Simulation summary

Within DFT (r2SCAN), tetragonal Pb3SnTi2O9 (lead tin titanium oxide) [P4/mmm, tetragonal] (at 1.5 GPa) is found to have a mean electron mass of 0.75 m_e.
orthorhombic Si2CAs4 [Aea2, orthorhombic] was studied in DFT-PBEsol, where its energy of formation equals 0.53 eV/atom.
Within hybrid DFT (HSE06), rhombohedral La-Cu-Ag-In compound La4CuAg2In [R-3m, rhombohedral] is found to have a theoretical band gap of 0.00 eV.
Within DFT-PBEsol, In4Ga3AlP8 [P-4m2] is found to have an onset of strong absorption (10 per μm) of 2.232 eV, a reflectance at 589 nm of 35.55 %, a refractive index at 589 nm of 3.915 and an extinction coefficient at 193 nm of 2.744.
trigonal Cu2TiN2 (copper titanium nitride) [P-3m1, trigonal] was studied in WC, where its density of states within about 0.2 eV of the Fermi level equals 0.186 states/eV per atom.
Within DFT-PBEsol, Ca2LaInSi [I4mm] (-0.5% biaxial strain in the (001) plane) is found to have a density of states within about 0.2 eV of the Fermi level of 1.009 states/eV per atom, an energy relative to the unstrained cell of 0.373 meV/atom and a mean in-plane stress, positive in tension of -0.395 GPa.
3R-InAgO2 (+1.12% [1-100]/[11-20] shear strain) was studied in DFT-PBEsol (remark: doubtful: the gap is so narrow that the bands may be inverted), where its hole mass (harmonic mean over directions) equals 0.934 m_e.
Within DFT-PBEsol, orthorhombic Fe-Pd-Pt compound FePd3Pt5 [Imm2, orthorhombic] (ferromagnetic (001) planes stacked antiferromagnetically) (remark: doubtful) is found to have an energy relative to the ferromagnetic start of 46.60 meV per Fe atom.
Sc3CoCu2 [P4/mmm] was studied in DFT-PBEsol (remark: doubtful), where its spin polarisation near the Fermi level equals 6.44 %.
hexagonal barium nickel trioxide (BaNiO3) [P6_3mc, hexagonal] was studied in BEEF-vdW, where its volume equals 13.9 Å³/atom. When BaNiO3 (P63mc) is measured, the volume is 13.20 Å³/atom (diffraction).
tetragonal Ni-In-Bi compound Ni2InBi [P4mm, tetragonal] was studied in hybrid DFT (HSE06), where its volume equals 17.5 Å³/atom.
orthorhombic Ti-Ta-Co-Al compound Ti2Ta2CoAl7 [Imm2, orthorhombic] was studied in DFT-PBEsol, where its volume equals 15.1 Å³/atom.
cubic V-Mn-Fe-Ga compound VMnFeGa [F-43m, cubic] was studied in DFT-PBEsol, where its density of states within about 0.2 eV of the Fermi level equals 0.695 states/eV per atom, its mean Fermi velocity equals 1.938 10⁵ m/s, its spin polarisation near the Fermi level equals -81.07 %, its shear modulus (Hill average) equals 117.4 GPa, its Young's modulus (Hill average) equals 301.9 GPa and its elastic constant C11 equals 352.2 GPa.
Within MACE-MPA-0 (machine-learned potential), tetragonal CeRuAsO [P4/nmm, tetragonal] is found to have a shear modulus (Hill average) of 69.29 GPa, a Young's modulus (Hill average) of 176.9 GPa, an elastic constant C11 of 238.8 GPa, an elastic constant C12 of 103.5 GPa, an elastic constant C13 of 88.27 GPa and an elastic constant C33 of 171.3 GPa.
MgZrPd2 [Cmmm] (+4.5% biaxial strain in the (100) plane, other dimensions held) was studied in DFT-PBEsol, where its density of states within about 0.2 eV of the Fermi level equals 0.667 states/eV per atom, its energy relative to the unstrained cell equals 43.07 meV/atom and its mean in-plane stress, positive in tension equals 8.286 GPa.
tetragonal strontium dioxide (SrO2) [I4/mmm, tetragonal] (at 6 GPa) was studied in hybrid DFT (HSE06), where its volume equals 13.2 Å³/atom. Measurements on SrO2 (I4/mmm) at ambient pressure find a volume of 13.76 Å³/atom (diffraction).
Within HSEsol, triclinic InHSe [P-1, triclinic] is found to have a theoretical smallest direct gap of 2.074 eV.
Within LAK, cubic Ta-Pt compound TaPt3 [Pm-3m, cubic] (under biaxial strain of +2% in the (110) plane) is found to have a density of states within about 0.2 eV of the Fermi level of 1.135 states/eV per atom and a mean Fermi velocity of 2.638 10⁵ m/s.
tetragonal Ca-Pd-Sn compound CaPdSn6 [P4/mmm, tetragonal] was studied in rMGGAC, where its density of states within about 0.2 eV of the Fermi level equals 0.536 states/eV per atom.
Within DFT (r2SCAN), tetragonal Ag3TlGa2S6 (silver thallium gallium sulfide) [I-4, tetragonal] is found to have a density of 5.199 g/cm³, a mean distance to the nearest neighbour of 2.377 Å, a lattice constant a of 5.806 Å, a lattice constant c of 32.59 Å and a mean distance from the S site to its 4 nearest neighbours of 2.467 Å.
tetragonal NaLiBeGeSe4 [I-4, tetragonal] was studied in DFT (LDA), where its hole mass (harmonic mean over directions) equals 0.643 m_e.
Within DFT (r2SCAN), Hf4SnC3 [P63/mmc] is found to have a density of states within about 0.4 eV of the Fermi level of 0.230 states/eV per atom.
Within DFT-PBEsol, tetragonal Na2ZnSiTe4 [I-4, tetragonal] (at 2 GPa) is found to have an elastic constant C44 of 10.56 GPa.
Within hybrid DFT (HSE06), orthorhombic W-Au compound WAu3 [Pmmn, orthorhombic] (+0.75% [010] uniaxial strain) is found to have a theoretical band gap of 0.00 eV.